First-principles data

- Au2YSi2 (No. 139): r²SCAN+rVV10 density of states N(E) averaged over approximately EF ± 0.2 eV 0.226 states/eV per atom
- InZr3 (No. 194): HSE06 hybrid DFT density of states N(E) averaged over approximately EF ± 0.2 eV 0.659 states/eV per atom
- cubic lanthanum aluminium oxide: GW (G0W0 from HSE06) theoretical minimum direct band gap 5.540 eV [experiment: LaAlO3 (R-3c): band gap = 5.6 eV (single crystal, optical measurement)]
- PtScLiSi (No. 216), biaxially strained by -1% in the (001) plane: LDA (VWN) theoretical minimum direct band gap 1.626 eV
- wurtzite aluminium arsenide, [0001] axis strained uniaxially by -2.4%: r2SCAN meta-GGA cell volume per atom 22.5 A^3/atom [experiment: unstrained AlAs (F-43m): volume = 22.67 Å³/atom (diffraction)]
- AlZnAuTi (No. 47): DFT-LDA cell volume per atom 14.8 A^3/atom
- AlGaScN3 (No. 44): PET-OMat-S (machine-learned potential) ΔEf -1.02 eV/atom
- PbMg2SiSb4 (No. 82), biaxially strained by +0.8% in the (001) plane: HSE06 hybrid DFT cell volume per atom 33.2 A^3/atom
- cubic boron monoarsenide (No. 216), at 3 GPa: r2SCAN meta-GGA theoretical energy gap 1.35 eV [experiment: BAs (cubic (zinc blende), F-43m) at ambient pressure: band gap = 1.82 eV (single crystal, 300 K, UV-visible absorption)]
- AlIr (No. 6): HSE06 hybrid DFT density of states N(E) averaged over approximately EF ± 0.2 eV 0.302 states/eV per atom
- CsLiZnSe2 (I-4m2): GGA-PBEsol minimum optical phonon frequency ω_min at the Γ point (imaginary modes negative) 59.16 1/cm, orientationally averaged electronic relative permittivity εr,∞ 5.391, polarization-averaged long-wavelength refractive index 2.322
- GaIn3Ca2Te8 (No. 6), (010)-plane biaxial strain: +3.6%, cell clamped out of plane: evGW0@r²SCAN theoretical minimum direct band gap 2.098 eV
- Hf3S4Se2 (No. 157): vdW-DF3-opt1 cell volume per atom 22.7 A^3/atom
- CuNbO3 (C2/m), +0.8% biaxial strain in the (001) plane: GGA-PBEsol cell volume per atom 14.0 A^3/atom [experiment: unstrained CuNbO3 (C2/m): volume = 13.54 Å³/atom (diffraction)]
- SnAu2GeBr6 (No. 148): SCAN+rVV10 (remark: doubtful: it includes the strain energy of another functional's geometry) ΔEf -0.47 eV/atom
- Zn2AgY3 (No. 164): HSE06 hybrid DFT (remark: without LO-TO splitting) highest optical phonon frequency at Γ 151 1/cm